First-principles data

When orthorhombic iodine (Cmce) is calculated with vdW-DF2, the atomic volume is 47 Å³/atom. In the lab, I (Cmce) shows a volume of 41.15 Å³/atom (100 K, diffraction).

We ran r2SCAN on chromium hexacarbonyl (Pnma) and found that its atomic volume is 15 Å³/atom. When CrC6O6 (Pnma) is measured, the volume is 15.90 Å³/atom (diffraction).

When brownmillerite dicalcium ferrite is calculated with B3LYP (remark: in its own antiferromagnetic order), the net magnetization is 0.0 Bohr magnetons per atom.

When orthorhombic copper zinc silicon sulfide is calculated with BEEF-vdW, the atomic volume is 19 Å³/atom. When Cu2ZnSiS4 (Pmn21) is measured, the volume is 18.26 Å³/atom (296 K, diffraction).

When B2 RuTi is calculated with vdW-DF3-opt2, the enthalpy of formation is -0.8 eV/atom. Measurements on RuTi (Pm-3m) find a formation enthalpy of -154 kJ/mol, or -0.798 eV per atom (by calorimetry).

We ran vdW-DF3-opt2 on nickel orthovanadate (Cmce) and found that its isotropic shear modulus is 65.0 GPa, its isotropic Young's modulus is 169 GPa, its ν_iso is 0.299, its elastic stiffness constant C11 is 221 GPa, its elastic stiffness constant C12 is 98.3 GPa and its elastic stiffness constant C13 is 94.4 GPa.

We ran SCAN on α-tungsten monoboride and found that its atomic volume is 10 Å³/atom. When it is measured, the volume is 10.27 Å³/atom (diffraction).

We ran vdW-DF2 on hexagonal Sc3In (P63/mmc) and found that its longitudinal velocity of sound is 4.91 km s⁻¹, its shear-wave speed is 2.81 km s⁻¹ and its Debye characteristic temperature is 322 K. Experimentally, it has a Debye temperature of 343 K (from elastic constants, sound velocity).

We ran PBE on TlCl (Pm-3m) and found that its atomic volume is 30 Å³/atom. Measurements on it find a volume of 29.68 Å³/atom (diffraction).

When La2Ti2O7 (P21) is calculated with r²SCAN+D3, the static dielectric constant is 56. Experimentally, it has a static permittivity of 50 (ceramic).

We ran PBE on AlB2-type chromium diboride (P6/mmm) (remark: in its own antiferromagnetic order) and found that its net magnetization is 0.0 Bohr magnetons per atom.

When beta-silver molybdate is calculated with r²SCAN0, the clamped-ion dielectric permittivity ε(∞) is 3.99.

When InKS₂ (C2/c) is calculated with r2SCAN, the theoretical VBM–CBM gap is 2.6 eV.

When antifluorite magnesium plumbide is calculated with rVV10, the elastic stiffness constant C33 is 53.7 GPa, the elastic stiffness constant C44 is 23.6 GPa and the elastic stiffness constant C66 is 23.6 GPa. As measured, it has a C44 of 30.9 GPa.

We ran r²SCAN+U on rutile-type nickel fluoride and found that its isotropic shear modulus is 43.1 GPa, its isotropic Young's modulus is 116 GPa, its ν_iso is 0.345, its elastic stiffness constant C11 is 146 GPa, its elastic stiffness constant C12 is 119 GPa and its elastic stiffness constant C13 is 96.0 GPa. In experiments on it, the shear modulus is 45.9 GPa (rutile, 300 K, Hill average from single-crystal elastic constants, ultrasonic pulse), the Poisson's ratio is 0.331 (rutile, 300 K, Hill average from single-crystal elastic constants, ultrasonic pulse), the C11 is 145 GPa (300 K, ultrasonic pulse superposition), the C12 is 110.4 GPa (300 K, ultrasonic pulse superposition) and the C13 is 90.9 GPa (300 K, ultrasonic pulse superposition).

When cesium hexafluorohafnate (P3̄m1) is calculated with r²SCAN+rVV10, the cohesive energy per atom is 5.27 eV/atom.